Simulation summary

When L21 Co2MnSi is calculated with WC, the magnetic moment is 1.25 μB/atom. Experiment gives it a saturation moment per atom of 1.225 μB.
We ran HISS on Y2C3N6 (C2/m, #12) (biaxial ε_∥ = -3%, (001) plane) and found that its lowest optical phonon at the zone centre (negative if imaginary) is 120.8 cm⁻¹.
We ran r²SCAN on AlRh2Mo (P4/mmm, #123) and found that its formation energy is -0.65 eV/atom.
When ZrHfB4 (Pmma, #51) (m/n superlattice, m = 2, n = 2) is calculated with r²SCAN, the density is 8.588 g/cm³, the mean distance to the nearest neighbour is 2.049 Å, the lattice constant a is 5.459 Å, the lattice constant b is 3.517 Å, the lattice constant c is 6.303 Å and the mean distance from Zr to its 12 nearest neighbours is 2.534 Å.
We ran GGA-PBEsol on NbTiO4 (I-4m2, #119) (uniaxially strained by +2% along [001]) and found that its magnetic moment is 0.10 μB/atom.
When antiperovskite SnCa3O ((110) biaxial strain, ε_∥ = +2.25%, ε_⊥ = 0) is calculated with GGA-PBEsol (remark: without LO-TO splitting), the highest zone-center phonon is 280 cm-1.
When In2Ga2AsP3 (R3m) (at 0.5 GPa) is calculated with HSE, the calculated smallest direct gap is 0.779 eV.
We ran GGA-PBEsol on GaTa2 (I4/mmm, #139) and found that its formation energy is -0.14 eV/atom.
When SrAlGaB2O7 (R3) is calculated with MACE-MPA-0 (machine-learned potential), the bulk modulus is 88 GPa.
We ran r2SCAN+SOC on GaTi2In3Pd6 (Cmmm, #65) and found that its volume is 16.4 Å³/atom.
When PtCa4 (Pm-3m, #221) is calculated with DFT-LDA, the formation energy is -0.43 eV/atom.
We ran GGA-PBEsol on FeAsTe (P21/c) (-3% uniaxial strain along [010], other dimensions held) and found that its energy relative to the unstrained cell is 16.64 meV/atom and its uniaxial stress, positive in tension is -10.60 GPa.